DFT results

Ba2MnO3 [Immm], using the Sr2MnO3 cell parameters / r2SCAN+rVV10 / computed band-gap energy 0.00 eV
Li4CdN2 [R-3m] / hybrid DFT (HSE06) / computed band-gap energy 1.46 eV
Ba2Rh2Si [R-3m], using the Ba2Rh2Ga cell parameters / hybrid DFT (HSE06) / computed band-gap energy 0.00 eV
InRhTe2 [R-3m] / hybrid DFT (HSE06) / computed band-gap energy 0.00 eV
Ga3AlNAs3 [Pmm2] / DFT (r2SCAN) / computed band-gap energy 0.50 eV
In4AlP4As [Imm2], +1.5% (010) biaxial strain / DFT (r2SCAN) / computed band-gap energy 1.05 eV
germanium diiodide [R-3m] / DSH / computed band-gap energy 2.81 eV [expt.: GeI2 (P-3m1): band gap = 2.59 eV (optical measurement)]
indium monotelluride-II, under uniaxial strain of -1% in the [111] direction / hybrid DFT (HSE06) / computed band-gap energy 0.00 eV [expt.: unstrained InTe (tetragonal TlSe-type, I4/mcm): band gap = 0.4 eV (77 K, scanning tunnelling spectroscopy)]